{"compound": "Al6Pd5Ni", "space_group": "Immm", "method": "PBEsol", "volume [Å³/atom]": 13.7}
{"compound": "SnV₂HfS₈", "space_group": "P2/m, no. 10", "system": "spins alternating (001) planes", "method": "rVV10", "volume [Å³/atom]": 20.7}
{"compound": "BiK₂SbO₄", "space_group": "C2, no. 5", "method": "MACE-MPA-0+D3(BJ) (machine-learned potential)", "volume [Å³/atom]": 18.6}
{"compound": "Au₂Pd₉Nb", "space_group": "I4/mmm, no. 139", "method": "MACE-MPA-0 (machine-learned potential)", "volume [Å³/atom]": 16.0}
{"compound": "ordered In₀.₅Ga₀.₅As", "space_group": "P3m1, no. 156", "system": "+0.8% biaxial strain in the (10-10) plane", "method": "GFN1-xTB (tight binding)", "volume [Å³/atom]": 25.5}
{"compound": "hexagonal triuranium octoxide", "method": "r²SCAN", "volume [Å³/atom]": 15.1, "experimental value": "U3O8 (C222): volume 15.08 Å³/atom (diffraction)"}
{"compound": "C₆H₁₂CuN₂O₈", "space_group": "P1̄, no. 2", "method": "r2SCAN+D3(BJ)", "volume [Å³/atom]": 8.7, "experimental value": "volume 9.14 Å³/atom (100 K, diffraction)"}
{"compound": "AlIn₆As₆P", "space_group": "R3m, no. 160", "method": "r²SCAN", "volume [Å³/atom]": 27.2}
{"compound": "zinc-blende InSb", "space_group": "F-43m", "method": "r²SCAN", "volume [Å³/atom]": 35.3, "experimental value": "volume 34.12 Å³/atom (diffraction)"}
{"compound": "NiPdCo", "space_group": "Imm2, no. 44", "system": "-0.8% biaxial strain in the (001) plane", "method": "EAM (force field)", "volume [Å³/atom]": 12.4}
{"compound": "Ta5Se4", "space_group": "I4/m", "method": "HSE12s", "volume [Å³/atom]": 18.3}
{"compound": "C₁₈H₁₄N₂S₄", "space_group": "P2₁/c, no. 14", "method": "PET-OMAD-S+D3(BJ) (machine-learned potential)", "volume [Å³/atom]": 10.6, "experimental value": "volume 11.28 Å³/atom (295 K, diffraction)"}
{"compound": "AgMn₄C₂As", "space_group": "P6̄m2, no. 187", "method": "HSE06", "remark": "doubtful", "volume [Å³/atom]": 13.4}
{"compound": "In₃Ru₂Mn", "space_group": "P4/mmm, no. 123", "method": "PBEsol", "volume [Å³/atom]": 16.3}
{"compound": "Sr2Ge3Se8", "space_group": "C2/m", "system": "at 4 GPa", "method": "PBEsol", "volume [Å³/atom]": 24.3}
{"compound": "monoclinic NbTe2", "space_group": "C2/m", "system": "+2.25% uniaxial strain along [010]", "method": "LDA", "volume [Å³/atom]": 25.5, "experimental value": "unstrained NbTe2 (C2/m): volume 26.20 Å³/atom (diffraction)"}
{"compound": "GaIr₂YCa", "space_group": "Imm2, no. 44", "method": "MACE-MPA-0 (machine-learned potential)", "volume [Å³/atom]": 20.5}
{"compound": "W₂V₃C₂N₃", "space_group": "R3m, no. 160", "method": "PBEsol", "volume [Å³/atom]": 9.3}
{"compound": "BaSb₄O₆", "space_group": "P4/mmm, no. 123", "method": "vdW-DF3-opt2", "volume [Å³/atom]": 16.3}
{"compound": "Bi₃Sr₄Li₄Sb", "space_group": "I4mm, no. 107", "system": "+1.5% uniaxial strain along [100]", "method": "PET-OMAD-S (machine-learned potential)", "volume [Å³/atom]": 28.3}
{"compound": "Cd₃HgSeTe₃", "space_group": "Cm, no. 8", "method": "PBEsol", "volume [Å³/atom]": 32.7}
{"compound": "Ba3CaTe2Se2", "space_group": "Ima2", "method": "PET-MAD-S 1.6 (machine-learned potential)", "volume [Å³/atom]": 37.2}
{"compound": "Li₂SiSO₆", "space_group": "R3, no. 146", "method": "PBEsol", "volume [Å³/atom]": 8.4}
{"compound": "perovskite-type cadmium metagermanate", "method": "r²SCAN", "volume [Å³/atom]": 10.3, "experimental value": "CdGeO3 (C2/c): volume 12.98 Å³/atom (diffraction)"}